Calculations on orthorhombic Mo2VTiN2 in Amm2 with DFT-r2SCAN yield a formation enthalpy of -0.79 eV per atom. Calculations on orthorhombic AlCdCl5 in Immm with DFT-PBEsol yield a hole eff. mass (directional harmonic avg.) of 1.827 m_0. Calculations on CaMoO4 in I41/a (at 16 GPa) with GLLB-SC yield a theoretical E_g^dir of 5.580 eV. As measured, CaMoO4 (tetragonal scheelite, I41/a) at ambient pressure has a band gap of 4.5 eV (single crystal, optical absorption). With DFT-r2SCAN, we obtain for CrFeIr2 in Pmmm (remark: doubtful: it relaxed to a cell whose proportions differ from the given one's by over 8%) a formation enthalpy of -0.09 eV per atom. Calculations on orthorhombic SnSi2 in Pmna (+2% uniaxial strain parallel to [010]) with DFT-r2SCAN yield a first-shell Sn bond distance (max.) of 2.830 Å and an average Poisson strain of -0.588 %. Calculations on tetragonal SnAuCo2 in P4/mmm ((100) biaxial strain, ε = -2%) with PET-OMat-S (machine-learned potential) (remark: without LO-TO splitting) yield a highest phonon wavenumber at q = 0 (without LO–TO splitting) of 236 cm^-1. Calculations on CuGeF4 in C2/c (at 3 GPa) with DFT (LDA) yield a max. atomic spin moment m_s of 0.709 μ_B. Calculations on hexagonal niobium diboride (sheared by +1.5% between the [11-20] and [0001] axes) with DFT-PBEsol yield a density of states N(E) averaged over approximately E_F ± 0.2 eV of 0.339 states/eV per atom, an average Fermi velocity of 8.248 10⁵ m/s, an energy difference ΔE with respect to the unstrained lattice of 1.564 meV per atom and a stress in shear of 3.661 GPa. With DFT-PBEsol, we obtain for rhombohedral IrF3 (iridium(III) fluoride) in R-3c (remark: without LO-TO splitting) a highest phonon wavenumber at q = 0 (without LO–TO splitting) of 569 cm^-1. Calculations on tetragonal CdIn2Zr5 in I4/mmm with DFT-r2SCAN yield a theoretical VBM–CBM gap of 0.00 eV. With DFT-PBEsol, we obtain for beta-tungstic oxide in Pbcn (ε_biax = -3% in the (001) plane, all other strains zero) an average electron effective mass of 0.37 m_0. Measurements on unstrained WO3 (P21/c) find an electron mass of 0.9 m_e (298 K, approximate value). With DFT-HSE06, we obtain for orthorhombic Ag4NiMgSi2S8 in Amm2 (remark: doubtful) a theoretical VBM–CBM gap of 1.36 eV. With r²SCANh, we obtain for trirutile VTa2O6 (ε_biax = +2% in the (100) plane, all other strains zero) (remark: not the ground state) a theoretical VBM–CBM gap of 1.13 eV. With DFT-HSE06, we obtain for trigonal GaLaN2 in P3121 a theoretical VBM–CBM gap of 3.77 eV. Calculations on cubic PdPtMn6 in Fm-3m with WC yield a density of states N(E) averaged over approximately E_F ± 0.2 eV of 1.244 states/eV per atom, a spin polarisation in the vicinity of the Fermi level of 13.23 % and a max. atomic spin moment m_s of 0.487 μ_B. With DFT-PBEsol, we obtain for monoclinic Co2YbO4 in P2/m (remark: 4f levels left out) a theoretical VBM–CBM gap of 0.00 eV. Calculations on layered perovskite SRO214 in I4/mmm (at 15 GPa) with DFT-r2SCAN yield a density of states N(E) averaged over approximately E_F ± 0.2 eV of 0.426 states/eV per atom. With v2-sregTM, we obtain for tetragonal Ni5FeAs in P4/mmm a net magnetic moment μ of 0.70 μB per atom. With DFT-HSE06, we obtain for tetragonal BiUTe in P4/nmm a theoretical VBM–CBM gap of 0.00 eV. With PBE0, we obtain for Ba2LuO3F in P4/nmm a theoretical VBM–CBM gap of 5.60 eV. With r²SCAN50, we obtain for trigonal NiLi2O2 in P-3m1 (parallel spins) a net magnetic moment μ of 0.40 μB per atom. Calculations on orthorhombic Mn4MoTi3 in Fmmm with DFT-PBEsol yield a net magnetic moment μ of 0.11 μB per atom. Calculations on tetragonal Sn2PtSrGe in I4mm with DFT-r2SCAN yield a stiffness matrix element C33 of 120.3 GPa, a stiffness matrix element C44 of 33.59 GPa, a VRH Poisson's ratio of 0.315, a polycrystalline longitudinal sound velocity of 3.796 km s⁻¹, a polycrystalline shear wave velocity of 1.973 km s⁻¹ and a Debye characteristic temperature from elastic data of 227.3 K. With DFT-PBEsol, we obtain for trigonal RhLiCs2F6 in P-3m1 (-1% uniaxial strain parallel to [11-20]) a unit-cell edge length a of 6.174 Å, a cell length c of 5.146 Å, a mass per unit volume of 4.821 g/cm^3, an avg. NN distance r_NN of 2.203 Å, a shortest Rh–neighbor distance in the first coordination shell of 1.980 Å and a first-shell Rh bond distance (max.) of 1.981 Å.